DFT (r2SCAN) predicts that Ag4Mn3Te8 in R-3m has a unit-cell edge length a of 8.175 Å and a unit-cell parameter c of 21.06 Å. DFT (PBEsol) predicts that a neutral O vacancy (next to 1 Te) in Rb2TeO4 in I4/mmm (35-atom cell, from the pure elements) has an energy of formation of 1.16 eV. DFT (r2SCAN) gives the (010) surface of Ca3Cu2O5 in Immm (7.6 Å film) a mean nearest-neighbour distance of 2.024 Å, a height difference between the highest and lowest nuclei in the film of 6.046 Å and a shortest nearest-neighbor distance of 1.854 Å. hybrid DFT (HSE06) gives Rh$_{2}$Ta(101) in I4$_{1}$/amd (7.6 Å thin film) a theoretical band gap of 0.00 eV. PET-OMat-S (machine-learned potential) predicts that U-site Nb (NbU) (next to 2 Fe and 12 Si) in Fe$_{2}$U$_{3}$Si$_{7}$ in P2/m (sublattice concentration 1/6) has a ΔE$_{sub}$ of 1.05 eV. DFT (r2SCAN) predicts that a neutral Hg vacancy defect (VHg) (next to 4 Se) in Hg$_{2}$Cd$_{2}$SSe$_{3}$ in Pm (32-atom supercell) has a mean outward relaxation of the nearest neighbours around the defect of -0.250 Å and a max. displacement of host atoms of 0.274 Å. HSE12s gives As substituting for Si (12-fold site) in Ti10Si7 in P-31m (1 in 14) an average DOS within approximately ±0.4 eV of the Fermi level of 0.491 states/eV per atom. DFT (r2SCAN) gives the (010) surface of In4AlAs3Sb2 in Cm (8.7 Å film) a mean nearest-neighbour distance of 2.602 Å, a height difference between the highest and lowest nuclei in the film of 7.618 Å and a shortest nearest-neighbor distance of 2.425 Å. hybrid DFT (HSE06) predicts that Se substituting for Te in Be2CuGaTe4 in I-42m (1 in 16) has a theoretical maximum gap around the Fermi energy of 1.696 eV and a theoretical HOMO-LUMO gap of 1.696 eV. TM gives SnAuSb(001) in P2$_{1}$3 (6.6 Å thin film) (remark: doubtful: the cells may differ in a second way, such as a distortion that only some of them made, so their differences needn't come from the stated change) a work function φ of 4.30 eV. DFT-LDA gives a 2D form of MnAsS$_{4}$ in C2/m (2 layers thick) an average DOS within approximately ±0.2 eV of the Fermi level of 0.185 states/eV per atom, a near-E$_{F}$ spin polarization of -62.91 % and a largest local magnetic moment (spin contribution) of 2.224 μB. DFT (PBEsol) predicts that the (10-10) surface of Pb2Sn2SeTe3 in R-3m (6.4 Å film) has a mean nearest-neighbour distance of 2.916 Å, a height difference between the highest and lowest nuclei in the film of 6.592 Å and a shortest nearest-neighbor distance of 2.680 Å. HSE12 predicts that Zn substituting for Ge (next to 4 Ni, 4 Pd and 1 Ti) in TiPdNi2Ge2 in P4mm (1 in 8) has an average DOS within approximately ±0.4 eV of the Fermi level of 0.314 states/eV per atom, a near-E$_{F}$ spin polarization of 2.11 %, a total magnetic moment per cell of 7.903 μB and a largest local magnetic moment (spin contribution) of 0.787 μB. GAM predicts that a (100) film of WRh2Co (about 8 Å thick ({0001} on the underlying hexagonal axes), with Cu for the outermost Co) (remark: doubtful: a missing or small moment may come from starting with too little spin, or none) has an average DOS within approximately ±0.2 eV of the Fermi level of 0.808 states/eV per atom. TPSS predicts that a neutral Pd vacancy defect (VPd) (12-fold site) in Pd$_{3}$Ge in I4/mcm (32-atom supercell) has an average DOS within approximately ±0.4 eV of the Fermi level of 0.357 states/eV per atom. HSEsol gives Sc$_{2}$Te$_{3}$(100) in Fddd (8.1 Å thin film) (remark: doubtful: it includes the strain energy of another functional's geometry) an E$_{surf}$ of 0.74 J/m^2. DFT (PBEsol) predicts that the (0001) surface of Cs2CeCl6 in P-3m1 (18.0 Å film) has an E$_{vac}$ − E$_{VBM}$ of 6.94 eV. DFT (PBEsol) gives Ni$_{12}$PtFeCo$_{4}$ in P$\bar{1}$ an enthalpy of formation of -0.02 eV per atom. BLYP predicts that Tl-site Cd (CdTl) (site 1 of 2) in Tl$_{2}$NaKBr$_{4}$ in P2/m (sublattice concentration 1/8) has a total magnetic moment per cell of 1 μB and a largest local magnetic moment (spin contribution) of 0.546 μB. hybrid DFT (HSE06) predicts that Te-site As (AsTe) (site 2 of 3) in Cd$_{3}$SeTe$_{2}$ in C222 (25% As doping) has a theoretical maximum gap around the Fermi energy of 1.024 eV and a theoretical HOMO-LUMO gap of 0.000 eV. hybrid DFT (HSE06) gives K-site Na (NaK) in SnKF$_{3}$ in P2$_{1}$/m (sublattice concentration 1/6) a ΔE$_{sub}$ of 0.40 eV. HISS predicts that a 2D form of CuAsO$_{2}$ has an EA of 1.70 eV. hybrid DFT (HSE06) predicts that SnPd$_{2}$Sc(10$\bar{1}$0) in P6$_{3}$/mmc (11.6 Å thin film) has a theoretical band gap of 0.00 eV. Experimentally, bulk SnPd2Sc (Fm-3m) has a band gap of 0 eV (a metal, no gap). DFT-LDA predicts that Pt$_{6}$Ge$_{3}$Si in C2/m has an average DOS within approximately ±0.4 eV of the Fermi level of 0.363 states/eV per atom. hybrid DFT (HSE06) gives Mo$_{2}$V(110) in Cmcm (12.0 Å thin film) a work function φ of 3.69 eV. rev-vdW-DF2 gives Hf$_{4}$SeS$_{3}$Te$_{4}$ in Cm an average volume per atom of 26.5 Å^3/atom. MS1 predicts that Ag$_{3}$Au$_{2}$(001) in C2/m (9.1 Å thin film) has an average DOS within approximately ±0.2 eV of the Fermi level of 0.320 states/eV per atom. HSE03 predicts that Sn substituting for Al in MoSi2-type Au2Al in I4/mmm (1 in 16) has an average DOS within approximately ±0.4 eV of the Fermi level of 0.203 states/eV per atom. hybrid DFT (HSE06) predicts that Ag-site Hf (HfAg) in delafossite InAgO$_{2}$ in R$\bar{3}$m (sublattice concentration 1/7) (remark: doubtful: the moment doesn't fit the electron count, so bands are partly filled on this k-mesh) has a theoretical maximum gap around the Fermi energy of 0.700 eV, a theoretical HOMO-LUMO gap of 0.000 eV, a total magnetic moment per cell of 0.750 μB and a largest local magnetic moment (spin contribution) of 0.093 μB. Measurements on undoped InAgO2 (3-layer polytype, R-3m) find a band gap of 2.05 eV (powder, diffuse reflectance). DFT (PBEsol) predicts that AuPt$_{2}$(0001) in P$\bar{3}$m1 (20.9 Å thin film) has an average DOS within approximately ±0.2 eV of the Fermi level of 1.166 states/eV per atom. DFT (PBEsol) predicts that GaAuCa(100) in C2/m (7.7 Å thin film) has an average DOS within approximately ±0.2 eV of the Fermi level of 0.685 states/eV per atom. hybrid DFT (HSE06) gives Al$_{3}$CuPt$_{4}$(100) in Fmmm (9.9 Å thin film) a theoretical band gap of 0.00 eV.